Simulation summary

Crystal & Symmetry & System & lab value & Functional & Remark & Result \\
\hline
rhombohedral Mn2Ni4CdSi & R-3m & - & - & optB88-vdW & - & total magnetic moment per atom 0.95 μ_B/atom \\
rhombohedral LiInTe2 & R3m & - & - & MACE-MPA-0 (machine-learned potential) & - & V/N 33.4 A^3/atom \\
trigonal ScInAlN3 & P3m1 & - & - & PET-OMat-S (machine-learned potential) & - & E_form -0.88 eV per atom \\
orthorhombic MgSiO3 & Pbcn & - & volume = 11.19 Å³/atom (diffraction) & MACE-MPA-0 (machine-learned potential) & - & V/N 11.2 A^3/atom \\
rhombohedral ScInO3 & R3c & in the unit cell of InGaO3 & - & HSE06 & - & theoretical E_g 5.03 eV \\
ZrMoSe3Te & P3m1 & - & - & r2SCAN+rVV10 & - & calculated density 6.327 g cm⁻³; mean nearest-neighbor separation 2.653 Å; a 3.522 Å; cell parameter along the c axis 13.48 Å; ⟨d_NN⟩ (Zr site, 6-fold coordination) 2.768 Å \\
monoclinic Fe4CoPtNi4 & Pm & +4.5% (001) biaxial strain & - & r²SCAN & - & density of states N(E) averaged over approximately E_F ± 0.2 eV 0.721 states/eV per atom; spin polarization P close to the Fermi level -59.72 %; largest atomic spin magnetic moment 3.156 μ_B \\
monoclinic ordered Ge1.5Si1.5N4 & Cc & -0.75% (001) biaxial strain & - & PBE & - & maximum first-shell bond length around silicon 1.774 Å; strain along the (001) plane normal 0.458 % \\
Cr2AgO4 & Fd-3m & - & - & PBE+U & - & E_form -1.77 eV per atom \\
trigonal Ti2NbCP2 & P3m1 & - & - & SevenNet-l3i5 (machine-learned potential) & without LO-TO splitting & top zone-centre optical mode 570 1/cm \\
monoclinic Sc2AlGaSiO8 & Cm & - & - & PBE0 & - & theoretical smallest valence-to-conduction band gap at the same k-point 6.424 eV \\
rhombohedral LiGaTe2 & R3m & - & - & PBEsol & - & V/N 29.1 A^3/atom \\